DFT results

rhombohedral CoFeSi$_4$ (R$\bar{3}$m), (11$\bar{2}$0) face, 5.6 Å thin film | DFT (PBEsol) (remark: doubtful) | surface formation energy 1.86 J m-2
rhombohedral Fe$_2$O$_3$ (ferric oxide) (R$\bar{3}$c), (10$\bar{1}$1) face, 5.8 Å thin film | DFT (PBEsol) | vacuum work function 5.24 eV; vs experiment: Fe2O3 (γ, spinel type, Fd-3m): work function 3.9 eV
orthorhombic Ni$_2$GeSi (Pmm2), (110) face, 6.8 Å thin film | DFT (PBEsol) | surface formation energy 1.02 J m-2
marcasite-type ruthenium diarsenide, (100) face, 11.0 Å thin film | r2SCAN meta-GGA | vacuum work function 4.89 eV
monoclinic SnGe$_2$Si$_7$ (Cm), neutral point defect $\mathrm{F_{i}}$, relative to the pure elements, supercell of 30 atoms | DFT (PBEsol) (remark: doubtful: it includes the strain energy of another functional's geometry) | E$_f$ -1.87 eV
orthorhombic Sb$_2$Se$_3$ (antimony selenide) (Pnma), nanosheet, 2-layer-thick film | PET-OMat-S+D3(BJ) (machine-learned potential) | cleavage energy E$_{cl}$ 0.53 J m-2
chalcopyrite magnesium silicon arsenide | HSE06@PBE | theoretical E$_{gap}$ 1.74 eV; vs experiment: optical gap 1.83 eV (at an unstated temperature)
rhombohedral Nb$_3$TaC$_3$ (R3m), point defect $\mathrm{W_{Ta}}$, 1-in-4 replacement | r2SCAN meta-GGA | density of states N(E) averaged over approximately E$_F$ ± 0.4 eV 0.338 states/eV per atom